{"formula": "orthorhombic AlLaO3", "sg": "Imma", "case": "biaxially strained by +3.6% in the (001) plane, cell otherwise fixed", "xc": "r²SCAN+D4", "energy relative to the unstrained structure [meV/atom]": 38.76, "average in-plane stress (tensile positive) [GPa]": 15.26}
{"formula": "rhombohedral Ru3CoTiSi10", "sg": "R3m", "xc": "GGA-PBE", "formation energy from the elements [eV atom⁻¹]": -0.32}
{"formula": "cubic AlRbO2", "sg": "Fd-3m", "case": "lattice fixed to that of CsAlO2", "xc": "PET-OMat-S (machine-learned potential)", "v_L (polycrystal) [km s⁻¹]": 6.166, "transverse wave speed c_T in a polycrystalline solid [km s⁻¹]": 3.428, "Θ_D (elastic) [K]": 439.7}
{"formula": "MgCdGe2O4", "sg": "Pm", "case": "on the lattice of MgCdSn2O4", "xc": "HSE06@PBE", "calculated band gap [eV]": 1.86}
{"formula": "orthorhombic TiBaO3", "sg": "Amm2", "case": "at 10 GPa", "xc": "GGA-PBEsol", "remark": "doubtful", "shortest Ba–X distance (X in the first shell) [Å]": 2.758}
{"formula": "monoclinic InSc2Y2N5", "sg": "Cm", "xc": "LAK", "remark": "doubtful: it includes the strain energy of another functional's geometry", "formation energy from the elements [eV atom⁻¹]": -1.52}
{"formula": "tetragonal Cu4Ag2Ni", "sg": "I4mm", "xc": "GGA-PBEsol", "cell parameter a [Å]": 2.763, "cell length c [Å]": 23.25, "D_calc [g/cc]": 9.894, "⟨d_NN⟩ [Å]": 2.504, "shortest Ni–X distance (X in the first shell) [Å]": 2.422, "longest Ni bond length in the first coordination shell [Å]": 2.424}
{"formula": "B2 RuNb", "sg": "Pm-3m", "xc": "GGA-PBE", "cell volume per atom [A^3/atom]": 15.9, "expt.": "volume 16.14 Å³/atom (diffraction)"}